Formula	Symmetry	System	Functional	Remark	Result	lab value
Cu₂ZnGeTe₂Se₂	P1, triclinic	-	DFT (PBEsol)	-	heat of formation -0.2 eV per atom	-
Pd3TeS5	Cm	-	LAK	doubtful: it includes the strain energy of another functional's geometry	heat of formation -0.2 eV per atom	-
β-AgAlO₂	-	+3.6% shear, axes [001] and [010]	SOGGA	-	theoretical minimum direct band gap 0.906 eV	-
RbGaH	R-3m	-	DFT (r2SCAN)	-	volumetric mass density 3.608 g/cm³; length of lattice vector a 4.800 Å; length of lattice vector c 21.62 Å; mean Rb-site bond distance (CN = 4) 2.872 Å	-
CsAuBr6	R-3	-	DFT (r2SCAN)	doubtful	average high-frequency dielectric constant 6.305; n∞ (orientational average) 2.511	-
CaTiF₆	Fm3̄m, cubic	-	DFT (r2SCAN)	-	atomic volume 18 A^3/atom	CaTiF6 (R-3m): volume 16.99 Å³/atom (diffraction)
ZnHfN₂	P3m1, trigonal	pressurized to 10 GPa	PET-OMat-S+D3(BJ) (machine-learned potential)	-	atomic volume 11 A^3/atom	-
CaMg2Ag3	P4/mmm	-	DFT (LDA)	-	DOS within ~0.2 eV of EF 0.393 states/eV per atom	-
KZnAs	P6̄m2, hexagonal	-	DFT (r2SCAN)	-	atomic volume 26 A^3/atom	KZnAs (P63/mmc): volume 26.43 Å³/atom (diffraction)
SrSi2	P63/mmc	-	DFT (r2SCAN)	-	length of lattice vector a 3.977 Å; length of lattice vector c 10.18 Å; volumetric mass density 3.423 g/cm³; avg. NN distance rNN 2.659 Å	SrSi2 (phase not stated): density 3.35 g/cm³ (cubic)
ScZrRuCu	P4mm, tetragonal	-	r²SCAN+rVV10	-	heat of formation -0.5 eV per atom	-
HfTi2Te6	P-31m	-	rVV10	-	atomic volume 29 A^3/atom	-
ordered Mg₀.₅Cd₀.₅Sc	P4/mmm, tetragonal	-	DFT (LDA)	-	heat of formation -0.2 eV per atom	-
Ir₄Ni	R3̄m, rhombohedral	ε_biax = -2% in the (0001) plane	DFT (LDA)	-	theoretical band-gap energy 0.0 eV	-
Ni₅AlAs	P4/mmm, tetragonal	-	DFT (PBEsol)	-	resistivity ρ at 300 K 12 μΩ cm	-
NaIn₂GaI₄	P2/m, monoclinic	+1.5% strain along [001], no Poisson relaxation	DFT (PBEsol)	doubtful	average high-frequency dielectric constant 7.068; n∞ (orientational average) 2.659	-
BiTlSe3	R3m	-	PET-OMAD-S+D3(BJ) (machine-learned potential)	-	atomic volume 25 A^3/atom	-
Hf2NbIrO8	Cmm2	-	DFT (PBEsol)	-	lowest zone-centre optic mode frequency (negative when imaginary) 59.39 cm^-1	-
YLuGa₂Te₆	Cm, monoclinic	-	rVV10	-	atomic volume 34 A^3/atom	-
rhombohedral LiNbO₃	R3c, rhombohedral	ε_biax = +1% in the (0001) plane	DFT (PBEsol)	-	atomic volume 11 A^3/atom	unstrained LiNbO3 (R3c): volume 10.62 Å³/atom (diffraction)
Ba2Zn3Ag	R-3m	-	DFT (PBEsol)	-	DOS within ~0.2 eV of EF 0.880 states/eV per atom; VRH shear modulus G 10.20 GPa; Hill Young's modulus EH 28.14 GPa; C11 47.64 GPa; C12 34.19 GPa; C13 33.34 GPa	-
A15 Ta₃Au	Pm3̄n, cubic	-	DFT (PBEsol)	-	B0 221 GPa	-
NbHfS₄	P6̄m2, hexagonal	-	HSE06+D3(BJ)	-	atomic volume 20 A^3/atom	-
WTi	Fd-3m	-	DFT (r2SCAN)	doubtful	⟨vF⟩ 4.243 10⁵ m/s	-